Simulation summary

rhombohedral CuSiSr2 in R3m, No. 160, (11-20)-oriented surface, 8.3 Å thick layer
functional: PBEsol
density of states within about 0.2 eV of the Fermi level: 0.804 states/eV per atom

tetragonal AuGaSe2 in I-42m, No. 121, (101)-oriented surface, 10.3 Å thick layer
functional: r2SCAN
surface energy: 0.27 J/m²

SrPd2InSi in P4/nmm, neutral Pd interstitial, 30-atom cell
functional: HSE06
density of states within about 0.4 eV of the Fermi level: 0.411 states/eV per atom

trigonal AlBaF6Li in P312, No. 149
functional: PBEsol
volume: 13.9 Å³ per atom
lab value: AlBaF6Li (P21/c): volume 12.84 Å³/atom (296 K, diffraction)

rhombohedral Co2Fe3Ga3 in R3m, No. 160, neutral Va_Co (8-fold site), 48-site supercell
functional: PBEsol
mean outward shift of the defect site's first shell of neighbours: -0.117 Å
largest shift of a host atom: 0.244 Å

orthorhombic Ge2La5Te in Fmmm, No. 69, Sn_Ge (site 2 of 2), 1 out of 8
functional: HSE06
substitution energy: 0.22 eV

orthorhombic ordered In0.5Al0.5P0.5Sb0.5 in Pmm2, No. 25, Cd_In (site 3 of 3), 1 out of 6
functional: HSE06
computed widest gap near the Fermi level: 0.507 eV
computed gap between filled and empty levels: 0.000 eV

trigonal ordered Hf0.8Zr0.2S0.2Se1.8 in P3m1, No. 156
functional: HSE06+D3(BJ)
computed widest gap near the Fermi level: 1.072 eV
computed gap between filled and empty levels: 1.072 eV

In3NP2 in I-4m2, Ga substituting for In (next to 2 N and 2 P), 1 in 15
functional: LDA
remark: doubtful: it includes the strain energy of another functional's geometry
substitution energy: -0.39 eV

cubic AuCu4Hf in F-43m, No. 216, neutral Va_Cu, 24-site supercell
functional: r2SCAN-L
density of states within about 0.4 eV of the Fermi level: 0.413 states/eV per atom

tetragonal Pd5Zr3 in P4/mmm, No. 123, neutral Va_Pd (site 1 of 3), 32-atom host supercell, Zr-rich regime
functional: MS1
remark: doubtful: it includes the strain energy of another functional's geometry
defect formation energy: 1.31 eV

BaMo2F8 in Immm
functional: WC
remark: not the ground state
net moment: 0.55 μB per atom